brucite (Mg(OH)2): calculated and measured properties

Longitudinal speed of sound: expt.: 6.33 km/s (Brillouin elastic constants) | calculated: r²SCAN+rVV10 7.02 km/s
Shear modulus: expt.: 33.4 GPa (Brillouin elastic constants) | calculated: HSEsol 43.5 GPa; LAK 42.7 GPa; SCAN 46.5 GPa; HSE06+D3 46.3 GPa; r²SCAN+rVV10 46 GPa; revTPSS 38.6 GPa; r²SCAN+D3 46.2 GPa; AM05 35.8 GPa; GGA-PBEsol 41.5 GPa; LDA 51.1 GPa; PBE0 35.8 GPa; GGA-PBE 31.2 GPa; r²SCAN 42 GPa; PBE+D3 42.1 GPa
Static dielectric constant: expt.: 7 (powder); 8.9 (brucite) | calculated: GGA-PBEsol 8.23; HSE06+D3 7.24; HSEsol 7.38; r²SCAN and r²SCAN+rVV10 7.35; BLYP 6.21; PBE0 6.6; r²SCAN+rVV10 7.36; r²SCAN0 6.79; r²SCAN+D4 7.24; PBE+D3(BJ) 7.843; LDA 9.83; r²SCAN 7.08; HSE 6.54; GGA-PBE 6.93
C13: expt.: 12 GPa (brucite, trigonal, single crystal, 300 K, Brillouin scattering) | calculated: GGA-PBE 7 GPa; MS2 12.2 GPa; r²SCANh 13.5 GPa; r²SCAN 13.2 GPa; rev-vdW-DF2 12 GPa; HSE06+D3 15.4 GPa; GGA-PBEsol 13.7 GPa; revTPSS 9.7 GPa; r²SCAN+rVV10 16.8 GPa; PBE0 8.6 GPa; LDA 22.9 GPa; r²SCAN+D3 16.8 GPa; LAK 16.2 GPa; rVV10 15.3 GPa
Formation energy: expt.: -924.3 kJ/mol, or -1.916 eV per atom (formation enthalpy, at 298 K); -924.66 kJ/mol, or -1.9167 eV/atom (formation enthalpy, 298 K); -924.7 kJ/mol, or -1.917 eV/atom (formation enthalpy, trigonal, 298 K) | calculated: r²SCAN -1.871 eV/atom; r²SCAN0 -1.904 eV/atom; LDA -2.107 eV/atom; B3LYP -1.876 eV/atom; r²SCANh -1.885 eV/atom; GGA-PBEsol -1.797 eV/atom; PET-OMat (a learned potential that was trained on PBE), at its own relaxed structure and not DFT's -1.733 eV/atom; PBE+D4 -1.814 eV/atom; PBE0 -1.802 eV/atom; revPBE -1.602 eV/atom; HSE -1.796 eV/atom; vdW-DF2 -1.893 eV/atom; GGA-PBE -1.723 eV/atom; SevenNet-0+D3(BJ) (machine-learned potential) -1.838 eV/atom
Lattice constant a: expt.: 3.147 Å (brucite); 3.142 Å (brucite type) | calculated: AM05 3.165 Å; PBE0 3.15 Å; r²SCAN+D3(BJ) 3.118 Å; LDA 3.099 Å; PBE+D3 3.159 Å; r²SCAN 3.144 Å; BLYP 3.209 Å; r²SCAN+D4 3.135 Å; HSE 3.15 Å; optB86b-vdW 3.163 Å; vdW-DF-cx 3.164 Å; B3LYP 3.168 Å; GGA-PBE 3.191 Å; r²SCAN0 3.123 Å